Calculated properties

tetragonal MgMoO4 [I4_1/a]; r2SCAN; cell volume per atom 10.9 Å^3/atom; vs experimental value: MgMoO4 (C2/m): volume = 13.23 Å³/atom (293 K, diffraction)
quaternary Heusler MnCoNiSn [F-43m], (001) in-plane biaxial strain of -1%; HSE06; DOS near EF (about ±0.2 eV) 0.160 states/eV per atom; spin polarisation near the Fermi level 53.21 %; largest single-site spin moment (m_max) 4.111 Bohr magnetons; energy relative to the unstrained structure 1.277 meV atom⁻¹; mean biaxial stress (tension positive) -1.709 GPa
TaNbSiC3 [P3m1]; LDA (remark: doubtful: it includes the strain energy of another functional's geometry); formation energy from the elements 0.10 eV/atom
orthorhombic CoCuPd8 [Cmmm]; EAM (force field); cell volume per atom 14.2 Å^3/atom
tetragonal TaCuGe [P4/nmm]; SevenNet-l3i5 (machine-learned potential); shear modulus (VRH average) 39.40 GPa; Young's modulus (Voigt–Reuss–Hill average) 109.7 GPa; elastic tensor component C11 198.9 GPa; elastic tensor component C12 182.8 GPa; elastic tensor component C13 121.4 GPa; elastic tensor component C33 267.9 GPa
trigonal TiPt2S2Se4 [P3m1], pressure: 1 GPa; r²SCAN+D3(BJ); cell volume per atom 20.3 Å^3/atom
NaIn2I3 [Immm]; BLYP; formation energy from the elements -0.92 eV/atom
Hf2Ti2SSe7 [P3m1]; optB86b-vdW; DOS near EF (about ±0.4 eV) 0.282 states/eV per atom
SiP [R3m]; GW (G0W0 from r²SCAN); calculated Eg^dir 2.806 eV; vs experimental value: SiP (Cmc21): band gap = 1.71 eV
trigonal RuAl5 [P-3m1]; PET-OMat-S (machine-learned potential) (remark: without LO-TO splitting); highest Γ-point phonon frequency 348 1/cm
YAg2Si2 [I4/mmm]; PBEsol; cell volume per atom 17.9 Å^3/atom
tetragonal ordered Cd0.5Zn0.5S [I-42d]; N12-SX; calculated band gap 2.74 eV